Compound & Symmetry & Case & Method & Remark & Result & expt. \\
\hline
Ba2SnTiO6 & #99 & - & r2SCAN meta-GGA & - & total energy with respect to the Amm2 structure -2.42 meV atom⁻¹ & - \\
GaInN2 & #156 & - & PET-OMat-S+D3(BJ) (machine-learned potential) & - & volume per atom 14 Å^3/atom & - \\
TaPV2O10 & #75 & - & DFT (PBE) & doubtful & electron band mass 4.01 m0 & - \\
zinc blende HgTe & - & - & SevenNet-0 (machine-learned potential) & - & isotropic shear modulus μ (Hill approximation) 8.54 GPa; Hill Young's modulus EH 23.56 GPa; single-crystal elastic constant C11 39.10 GPa; single-crystal elastic constant C12 29.45 GPa; single-crystal elastic constant C44 12.51 GPa; isotropic Poisson ratio (VRH) 0.380 & shear modulus 14.6 GPa (290 K, Hill average from single-crystal stiffnesses), Young's modulus 39.4 GPa (290 K, Hill average from single-crystal stiffnesses), C11 54.8 GPa (zincblende, 290 K), C12 38.1 GPa (zincblende, 290 K), C44 21.16 GPa (single crystal, 290 K, ultrasonic), Poisson's ratio 0.35 (290 K, Hill average from single-crystal stiffnesses) \\
TiTa2Pd5Ni4 & #139 & - & DFT (PBE) & - & E_f -0.4 eV per atom & - \\
AlNO4 & P3121 & - & SevenNet-0 (machine-learned potential) & - & volume per atom 11 Å^3/atom & - \\
CdZn4SSe4 & Imm2 & +2.4% shear strain between [001] and [100] & DFT (PBE) & - & electron band mass 0.10 m0 & - \\
CsGeFI2 & #123 & - & DFT (PBEsol) & - & single-crystal elastic constant C13 15.68 GPa; single-crystal elastic constant C33 72.44 GPa; single-crystal elastic constant C44 14.58 GPa; isotropic Poisson ratio (VRH) 0.273; longitudinal wave speed cL in a polycrystal 3.172 km/s; S-wave velocity of the polycrystalline material 1.773 km/s & - \\
NbW5 & #65 & at 3 GPa & rVV10 & - & electronic DOS in a window of about ±0.2 eV centered on the Fermi energy 0.408 states/eV per atom & - \\
Zr5TiN6 & Pmmm & -2% biaxial strain in the (001) plane & r2SCAN meta-GGA & - & electronic DOS in a window of about ±0.4 eV centered on the Fermi energy 0.335 states/eV per atom; E_strain 16.44 meV atom⁻¹; average in-plane stress (tensile positive) -11.58 GPa & - \\
SbMnO3 & #107 & - & DFT (PBE) & - & net magnetization 0.0 μB/atom & - \\
CuAgI2 & #115 & - & DFT (PBEsol) & without LO-TO splitting & ω_max(Γ) 145 cm^-1 & - \\
fluorite-type CoSi2 & Fm-3m & -0.8% biaxial strain in the (001) plane & r2SCAN meta-GGA & - & volume per atom 12 Å^3/atom & unstrained CoSi2 (Fm-3m): volume 12.87 Å³/atom (diffraction) \\
Co3Fe & #12 & - & DFT (PBE) & - & volume per atom 11 Å^3/atom & - \\
Ca2SrSnF8 & #99 & - & DFT-LDA & - & theoretical bandgap energy 3.6 eV & - \\
Mo2Re2S7Se & #156 & - & PBE+D3(BJ) & - & volume per atom 17 Å^3/atom & - \\
Cd2Zn8S8TeSe & Pm & -0.75% uniaxial strain along [100] & DFT (PBEsol) & - & electron band mass 0.13 m0 & - \\
Ti2MoAl5 & #25 & - & revTPSS & doubtful: it includes the strain energy of another functional's geometry & E_f -0.3 eV per atom & - \\
B6AlSb7 & #8 & - & DFT (PBE) & - & theoretical direct gap Eg,dir 0.376 eV & - \\
SnSi5C6 & #156 & -1.6% biaxial strain in the (0001) plane & HSE06@PBE & - & theoretical bandgap energy 1.4 eV & - \\
CrTiNbN3 & P3m1 & -1% biaxial strain in the (0001) plane & PET-OMat-S (machine-learned potential) & - & E_strain 2.460 meV atom⁻¹; average in-plane stress (tensile positive) -4.000 GPa & - \\
Y2ScInN4 & C2/m & +1.2% uniaxial strain along [001] & PET-MAD-S 1.6+D3(BJ) (machine-learned potential) & - & volume per atom 13 Å^3/atom & - \\
Mg9Eu4Sm7Ni4 & #65 & - & PBE+U & - & unit-cell parameter a 14.96 Å; unit cell dimension b 22.70 Å; c-axis length 3.750 Å & - \\
Ga2AlP3 & #36 & Cmc21 order with 33% unlike pairs & DFT (PBEsol) & - & theoretical direct gap Eg,dir 1.469 eV & - \\
ZnHgSSe & R3m & -1% biaxial strain in the (0001) plane & PET-OMAD-S+D3(BJ) (machine-learned potential) & - & volume per atom 23 Å^3/atom & - \\
anatase-type ZrO2 & - & +2% biaxial strain in the (001) plane & rigid-ion Morse (force field) & - & volume per atom 15 Å^3/atom & unstrained ZrO2 (P21/c): volume 11.70 Å³/atom (diffraction) \\
V2TaNbC4 & #12 & - & r2SCAN meta-GGA & doubtful: it includes the strain energy of another functional's geometry & E_f -0.6 eV per atom & - \\
InGa3O6 & #8 & - & RPBE & - & theoretical bandgap energy 2.0 eV & (In0.25Ga0.75)2O3 (alloy): band gap 4.55 eV (PLD film) \\
TiZrO4 & #115 & - & DFT-LDA & - & theoretical bandgap energy 2.3 eV & TiZrO4 (alloy, Pbcn): band gap 3.65 eV (diffuse reflectance at room temperature) \\
HoCrB3C & #55 & - & DFT (PBE) & - & unit-cell parameter a 5.724 Å; unit cell dimension b 11.07 Å; c-axis length 3.546 Å & - \\
SnSi5Ge6 & #115 & +1.12% shear strain between [110] and [001] & DFT (PBEsol) & - & theoretical direct gap Eg,dir 0.190 eV & - \\
Ge2Si3C5 & P3m1 & - & DFT (PBE) & - & volume per atom 11 Å^3/atom & - \\